First-principles data

Sc2Tc3Si (P6_3/mmc, No. 194) by r2SCAN → density 6.98 g/cm³, energy above competing phases 32 meV/atom, cohesive energy 5.77 eV/atom, states at Fermi level 0.60 per eV per atom
Sn3GeO8 (Cmmm, No. 65) by HSE06 → calculated band gap 2.85 eV
AgCuGa2Te2Se2 (C2, No. 5) by r2SCAN+rVV10 → formation energy -0.40 eV per atom
CuGaSeS (I2_12_12_1, No. 24) by phonons at Γ and the response to a field (r2SCAN) → static permittivity, as AMSET was given it 10.8, polar phonon's effective energy 35 meV
La4Rh6O19 (I23, No. 197), (301) surface plane by r2SCAN → surface energy 1.27 J/m²
InSbS (Pbam, No. 55) by r2SCAN+rVV10 → formation energy -0.46 eV per atom
SiC (P6_3, No. 173) by GW (G0W0@r2SCAN) → calculated band gap 3.72 eV; vs expt.: SiC (8-layer polytype, P63mc): band gap = 2.8 eV (optical)
WMoSi (P-62m, No. 189) by r2SCAN → magnetic moment 0.00 μB per atom
ZrSn2O6 (Pnnm, No. 58), temperature: 300 by r2SCAN → lattice thermal conductivity along c at 300 K by the Boltzmann equation in r2SCAN 37.51 W/(m K)
Y2ZnO2 (I4/mmm, No. 139) by r2SCAN → magnetic moment 0.00 μB per atom
NdGd3Ge4O14 (R-3m, No. 166) by r2SCAN → bulk modulus 208 GPa
Cs7Rb2OTe (Cmcm, No. 63) by r2SCAN → formation energy -0.60 eV per atom
TiVTc2 (Fm-3m, No. 225) by phonons alone in r2SCAN, at 300 K → mean free path of electrons at 300 K in r2SCAN 8.8 nm
YGe2Si6O (R-3m), (0001) surface by r2SCAN → ionization energy 3.00 eV
Si13C14P (R3, No. 146), (12-38) surface plane by r2SCAN → surface energy 2.93 J/m²
Ga4As4H4IBr3 (Pm, No. 6) by r2SCAN+rVV10 → volume 23.0 Å³ per atom
Cs3KFeCrO8 (P3m1, No. 156) by r2SCAN, contact part → contact hyperfine field at Fe 7.1 T
LiAg4 (I4/mmm) by r2SCAN → magnetic moment 0.00 μB per atom
Sc3FeC4 (Immm, No. 71) by r2SCAN → largest atomic moment 2.13 μB, magnetisation 0.00 T, size of the spin polarisation at Fermi level 0.00 %, lead of parallel spins over the best other order -23 meV per magnetic atom
K2MgTe2 (Ibam) by r2SCAN+rVV10 → density 3.22 g/cm³, energy above competing phases -24 meV/atom, cohesive energy 2.97 eV/atom
BaPt3Zn2 (P6/mmm), spin-orbit: if heavy by the Boltzmann equation for a metal (on r2SCAN's electron-phonon coupling, with PBEsol's spin-orbit correction) → phonon-limited resistivity at 300 K in r2SCAN, with any correction for spin-orbit coupling 12.64 μΩ cm, phonon-limited resistivity at 300 K along the best direction in r2SCAN, with any correction for spin-orbit coupling 6.25 μΩ cm, ratio of the highest to the lowest resistivity by direction in r2SCAN, with any correction for spin-orbit coupling 4.13, mean free path of electrons at 300 K in r2SCAN, with any correction for spin-orbit coupling 12.3 nm, Drude lifetime of the electrons at 300 K in r2SCAN, with any correction for spin-orbit coupling 16.5 fs, resistivity at 300 K of a square wire 8 nm wide in r2SCAN, with any correction for spin-orbit coupling 10.8 μΩ cm
Ba2In2O4(O2) (Amm2, No. 38) by r2SCAN → magnetic moment 0.00 μB per atom
LuCu2O4 (I4_1/a, No. 88) by r2SCAN+U → density 8.23 g/cm³, energy above competing phases -34 meV/atom
CaGa2O4 (Pnma), temperature: 300 by Boltzmann equation in the hybrid HSE06 → mean lattice thermal conductivity in HSE06 at 300 K 6.48 W/(m K), lattice thermal conductivity in its worst direction at 300 K by the Boltzmann equation in HSE06 5.00 W/(m K), ratio of the best direction's lattice thermal conductivity to the worst's at 300 K by the Boltzmann equation in HSE06 1.64, mean width of the phonons, as a share of their frequency, in HSE06 at 300 K 2.3 %, share of the lattice thermal conductivity that is tunnelling between modes at 300 K by the Boltzmann equation in HSE06 7.00 %